Simulation summary

Within r2SCAN meta-GGA, K2Cd(CO3)2 [R-3m] (remark: without LO-TO splitting) is found to have a highest zone-center phonon frequency of 1414 cm-1.
Within r2SCAN meta-GGA, Sr5CaO6 [C2/m] (remark: without LO-TO splitting) is found to have a highest zone-center phonon frequency of 443 cm-1.
UIBr3 [C2/m] was studied in r2SCAN+rVV10 (remark: without LO-TO splitting), where its highest zone-center phonon frequency equals 218 cm-1.
As measured, KAgF3 (Pnma) has a highest zone-centre phonon of 464 cm⁻¹ (powder, 123 K, Raman). KAgF3 [Pnma] was studied in PBEsol+U (remark: without LO-TO splitting), where its highest zone-center phonon frequency equals 429 cm-1.
Within r2SCAN+U, Ag2MgMnO4 [P2/m] (remark: without LO-TO splitting) is found to have a highest zone-center phonon frequency of 647 cm-1.
In the lab, VO2 (P21/c) shows a highest zone-centre phonon of 710 cm⁻¹ (low-temperature phase, infrared-active, E perpendicular to a_m, infrared spectroscopy). VO2(M1) [P21/c] was studied in PBEsol+U (remark: has imaginary modes; without LO-TO splitting), where its highest zone-center phonon frequency equals 801 cm-1.
K2CrCl5·H2O [Pnma] was studied in r2SCAN+U (remark: without LO-TO splitting), where its highest zone-center phonon frequency equals 3466 cm-1.
As measured, SiC (3-layer polytype, F-43m) has a highest zone-centre phonon of 795 cm⁻¹ (Raman). 2H-SiC [P63mc] was studied in r2SCAN meta-GGA (remark: without LO-TO splitting), where its highest zone-center phonon frequency equals 846 cm-1.
Within r2SCAN meta-GGA, Ba3Ti2S7 [I4/mmm] (remark: has imaginary modes; without LO-TO splitting) is found to have a highest zone-center phonon frequency of 334 cm-1.
Ba2PtSe [R-3m] was studied in r2SCAN+rVV10 (remark: without LO-TO splitting), where its highest zone-center phonon frequency equals 126 cm-1.
Experiment gives Sr2CaWO6 (P21/c) a highest zone-centre phonon of 818 cm⁻¹ (powder, Raman). Sr2CaWO6 [Pmmn] was studied in r2SCAN meta-GGA (remark: has imaginary modes; without LO-TO splitting), where its highest zone-center phonon frequency equals 874 cm-1.
Within r2SCAN+U, FeF3 [Pm-3m] (remark: without LO-TO splitting) is found to have a highest zone-center phonon frequency of 521 cm-1.